LDA run on WMo3S8 [P-6m2, hexagonal], uniaxially strained by +1.5% along [11-20], zero transverse strain finished: calculated direct gap Eg,dir = 1.454 eV
AM05 run on CdZnS2 [R3m, rhombohedral], -1.5% biaxial strain in (10-10), no Poisson relaxation finished: calculated direct gap Eg,dir = 1.362 eV
HSE06@PBE run on MoSeS [P-3m1], -1.5% uniaxial strain along [11-20], other dimensions held finished: calculated direct gap Eg,dir = 1.285 eV
optB88-vdW run on BaSrTi2O6 [P4mm] finished: calculated direct gap Eg,dir = 2.289 eV [measured: BaSrTi2O6 (alloy, Pm-3m): smallest direct gap 3.96 eV (film, optical transmittance)]
HSE06@PBE run on CaAl2HfO6 [Imm2], at 12 GPa finished: calculated direct gap Eg,dir = 6.073 eV
HSE06 run on aluminium nitride (AlN) [P6_3/mmc, hexagonal], initially NiAs-type finished: calculated direct gap Eg,dir = 6.254 eV [measured: AlN (F-43m): smallest direct gap 5.93 eV (film, spectroscopic ellipsometry)]
HSE06@PBE run on Li2TaNbO6 [R3, rhombohedral], +2.4% [0001] uniaxial strain finished: calculated direct gap Eg,dir = 5.456 eV
PBE0 run on Al2PAs [Cm, monoclinic] finished: calculated direct gap Eg,dir = 3.138 eV